zinc-blende InAs [F-43m], -4.5% (001) biaxial strain by GFN1-xTB (tight binding) (remark: without LO-TO splitting) → maximum zone-center phonon frequency (no LO-TO splitting) 245 cm^-1 [lab value: unstrained InAs (F-43m): highest zone-centre phonon 221.8 cm⁻¹ (polycrystal, 295 K, micro-Raman)]
TiNbMoSi6 [P2], +0.75% biaxial strain in the (001) plane by DFT-r2SCAN → V/N 14.1 Å3/atom